crystal; symmetry; system; theory; remark; result; measured
AuCu₃Sn₄; P2/m, #10; +3% [100] uniaxial strain; LDA; doubtful: the k-mesh, or the interpolation on it, may be too coarse; density of states N(E) averaged over approximately E_F ± 0.2 eV 0.334 states/eV per atom; -
barium manganese trioxide; R3m, #160; -; optB88-vdW; doubtful; m_h* (harmonic average over directions) 3.384 m_e; -
TiSiC₂; R3m, #160; -; optB88-vdW; -; m_e* 0.79 m_e; -
Ga₄Al₂P₃As₃; Cm, #8; +1% [010] uniaxial strain; HSE06@PBE; -; computed bandgap energy 1.62 eV; -
LiPSe₂; Cc, #9; in the LiAsSe₂ lattice; GGA-PBE; doubtful; m_h* (harmonic average over directions) 0.718 m_e; -
Sr2HfTiO6; I4/m; -; GGA-PBEsol; -; V/N 12.6 Å³ per atom; -
nickel hexathiohypodiphosphate; C2/m, #12; +1% isotropic strain within the (001) plane; r²SCAN; -; net magnetic moment μ 0.00 μ_B/atom; -
Rh; P63/mmc; -; GFN1-xTB (tight binding); -; V/N 14.3 Å³ per atom; Rh (Fm-3m): volume = 13.75 Å³/atom (diffraction)
Y₂InGaO₆; R3, #146; -; LDA; -; computed smallest direct gap 2.900 eV; -
wurtzite aluminium antimonide; -; +2% biaxial strain in (101̄0), no Poisson relaxation; GGA-PBE; -; "average nearest-neighbor distance ⟨d_NN⟩ 2.719 Å; shortest Al–neighbor distance in the first coordination shell 2.719 Å; maximum first-shell bond length around aluminum 2.752 Å"; -
face-centered cubic platinum; -; -; SevenNet-0 (machine-learned potential); -; "polycrystalline longitudinal sound velocity 3.907 km s⁻¹; aggregate shear-wave velocity V_S 1.512 km s⁻¹; Debye temperature Θ_D from the average sound velocity 203.7 K"; longitudinal speed of sound = 4.08 km/s (polycrystal), transverse speed of sound = 1.76 km/s (polycrystal), Debye temperature = 225 K (fcc, 298 K)
Y₆FeNi; Pmc2₁, #26; -; GGA-PBE; -; net magnetic moment μ 0.01 μ_B/atom; -
MnFeNi6; P4/mmm; +0.8% uniaxial strain along [001]; MEAM (force field); -; V/N 11.3 Å³ per atom; -
Sc₃AlN₄; Pm, #6; -1% isotropic strain within the (010) plane; SevenNet-l3i5 (machine-learned potential); -; "ΔE vs. the undeformed cell 1.190 meV per atom; mean in-plane normal stress in the tension-positive convention -1.479 GPa"; -
HfNbCN; P2/m, #10; -; r²SCAN; -; computed bandgap energy 0.00 eV; -
In₄BP₅; Cm, #8; -; r²SCAN; -; V/N 22.4 Å³ per atom; -